delafossite RhCuO₂; r2SCAN; hole conductivity effective mass (directional harmonic mean): 2.208 m0
NaLaZr2O6 (P4/mmm); SevenNet-0 (machine-learned potential); single-crystal elastic constant C44: 52.08 GPa; Poisson's ratio ν_H in the Hill approximation: 0.312; longitudinal sound velocity v_l (polycrystalline): 7.082 km/s; v_t (polycrystal): 3.702 km/s; Debye temperature from elastic constants: 506.8 K
ZnSiSb₂ (P3m1, No. 156); LDA; mean density of states in a window of roughly ±0.2 eV centred on E_F: 0.281 states/eV per atom
magnesium niobate (P4₂/mnm, No. 136); optB88-vdW; calculated bandgap: 2.05 eV [observed: MgNb2O6 (Pbcn): optical gap = 4.2 eV (single crystal, 15 K, optical absorption edge)]
NbTaO₄ (Cmmm, No. 65); PBEsol; heat of formation: -2.67 eV per atom
Zn₂SSe (P3m1, No. 156), +4.5% uniaxial strain along [11-20]; HSE03; calculated lowest direct bandgap: 2.160 eV
NbTaO₅ (Pm, No. 6), at 4 GPa; HSE06@PBE; calculated lowest direct bandgap: 4.853 eV
InSc₄N₅ (I4/m, No. 87); MS2; calculated bandgap: 1.28 eV
Nb2AlC MAX phase (P63/mmc); LDA; mean density of states in a window of roughly ±0.2 eV centred on E_F: 0.390 states/eV per atom
WTiO₅ (Amm2, No. 38), -0.8% uniaxial strain along [010]; BLYP; mean density of states in a window of roughly ±0.2 eV centred on E_F: 0.094 states/eV per atom; strain energy: 0.733 meV atom⁻¹; uniaxial normal stress (compression negative): -2.254 GPa
GaB₃P₄ (P-43m, No. 215); SCAN; mean atomic volume: 13.6 Å^3/atom
trigonal tellurium, +1.2% biaxial strain in the (0001) plane; LDA; strain energy: 0.834 meV atom⁻¹; mean in-plane stress (negative in compression): 0.524 GPa